According to r2SCAN meta-GGA, Mg3Cu4In2 in R-3m, rhombohedral has a volume of 17.0 Å³ per atom.
According to r2SCAN+rVV10, Ni3Ag2Ge in P-3, trigonal has a volume of 13.2 Å³ per atom.
According to r2SCAN+rVV10, Tl2ZrS3 in P21/m, monoclinic has a volume of 25.3 Å³ per atom. Measurements on Tl2ZrS3 (P21/m) find a volume of 25.30 Å³/atom (293 K, diffraction).
According to r2SCAN meta-GGA, MgPtIn in Pnma, orthorhombic has a volume of 19.1 Å³ per atom.
According to DFT (PBEsol), LiAl3Ti2O9 in P-3, trigonal has a volume of 9.3 Å³ per atom.
According to r2SCAN meta-GGA, Hf3Nb2B6 in Cmmm, orthorhombic has a volume of 11.5 Å³ per atom.
According to r2SCAN meta-GGA, AuO in C2/m has a volume of 15.9 Å³ per atom.
According to r2SCAN meta-GGA, MnOs in Pm-3m has a volume of 13.4 Å³ per atom.
According to r2SCAN meta-GGA, Gd3Lu2Pt2Pb in I-42m, tetragonal has a volume of 25.9 Å³ per atom.
According to r2SCAN+rVV10, Ba2CaB6O12 in R-3, rhombohedral has a volume of 12.2 Å³ per atom. In the lab, it shows a volume of 12.48 Å³/atom (diffraction).
At the r2SCAN meta-GGA level, Pt2Ga2Sn in P63/mmc shows a volume of 18.5 Å³ per atom.
According to HSE06 hybrid DFT, Pt7AuO16 in C2/m, monoclinic has a volume of 10.7 Å³ per atom.
At the r2SCAN+rVV10 level, LaPtIn in P-62m, hexagonal shows a volume of 23.6 Å³ per atom.
At the r2SCAN meta-GGA level, NaNdTi2O6 in P21/m, monoclinic shows a volume of 11.3 Å³ per atom.
According to r2SCAN meta-GGA, CaTmBC2 in I4mm, tetragonal has a volume of 14.4 Å³ per atom.
At the DFT (PBE) level, LaNi in Cmcm, orthorhombic shows a volume of 23.1 Å³ per atom.